Calculated properties

| Compound | Symmetry | System | Theory | Remark | Result | experiment |
|---|---|---|---|---|---|---|
| orthorhombic HfZrCo2Zn | Imm2 | - | HSE12s | - | density of states within about 0.2 eV of the Fermi energy 0.554 states/eV per atom; VRH shear modulus G 35.47 GPa; modulus of elasticity (Hill average) 98.82 GPa; ν_VRH 0.393; polycrystalline longitudinal sound velocity 4.526 km/s; transverse acoustic velocity vT in polycrystalline form 1.901 km/s | - |
| orthorhombic In6NP5 | Pmm2 | - | PET-OMat-S (machine-learned potential) | - | bulk modulus B 63 GPa | - |
| LaSn2 | Fd-3m | on the lattice of LaIn2 | HSE06 hybrid DFT | - | density of states within about 0.2 eV of the Fermi energy 0.773 states/eV per atom | - |
| Sb2Se3 | Fdd2 | - | HSE06 hybrid DFT | - | calculated E_gap 1.18 eV | Sb2Se3 (Pnma): band gap = 1.2 eV (300 K) |
| cubic CaGaH5 | F-43m | - | PBEsol+D3 | - | electron effective mass 0.35 mₑ | - |
| orthorhombic HfNb3CN3 | Amm2 | - | HSE06 hybrid DFT | - | calculated E_gap 0.00 eV | - |
| triclinic C2F6O3 | P-1 | at 6 GPa | r2SCAN+D3(BJ) | without LO-TO splitting | top zone-centre optical mode 1306 cm^-1 | - |
| monoclinic InGa3NAs3 | Cm | - | DFT (PBEsol) | - | mean atomic volume 20.7 Å^3/atom | - |
| tetragonal AuAgBi4 | P4/mmm | - | PET-OMAD-S (machine-learned potential) | without LO-TO splitting | top zone-centre optical mode 110 cm^-1 | - |
| cubic Na3As | Pm-3m | - | r2SCAN meta-GGA | - | mean atomic volume 44.2 Å^3/atom | Na3As (P63/mmc): volume = 25.17 Å³/atom (diffraction) |
| orthorhombic Ag3Bi | Pmmn | - | HSE06 hybrid DFT | - | density of states within about 0.2 eV of the Fermi energy 0.242 states/eV per atom | - |
| HfNbN2 | P63/mmc | - | HSE06 hybrid DFT | doubtful | density of states within about 0.2 eV of the Fermi energy 0.435 states/eV per atom | - |
| orthorhombic SrGa2S2Se2 | Cccm | - | DFT (PBEsol) | - | bulk modulus B 36 GPa | - |
| rhombohedral CaB2GeO6 | R-3 | - | DFT (PBEsol) | - | lowest zone-centre optic mode frequency (negative when imaginary) 182.5 cm^-1; mean electronic dielectric constant ε∞ 3.342; orientation-averaged phonon thermal conductivity at 300 K 11.96 W/mK; κph(300 K) perpendicular to the c axis 14.03 W/mK; κL,c(300 K) 7.819 W/mK; isotropic average of the lattice thermal conductivity tensor at 300 K in the absence of isotopic disorder 12.19 W/mK | - |
| trigonal Sn2ZrS2Se4 | P-3m1 | - | rVV10 | - | calculated E_gap 0.39 eV | - |
| MgZn5 | P-6m2 | - | DFT (PBEsol) | - | phonon-limited in-plane resistivity ρab at 300 K 8.186 uOhm cm; phonon-limited electrical resistivity ρc at 300 K 8.187 uOhm cm; electron-phonon coupling constant λ 0.432; mean free path le of conduction electrons at 300 K 13.53 nm | MgZn5 (phase not stated): resistivity = 23.697 μΩ cm (polycrystal, 313 K, electrical conductivity, deformed sample) |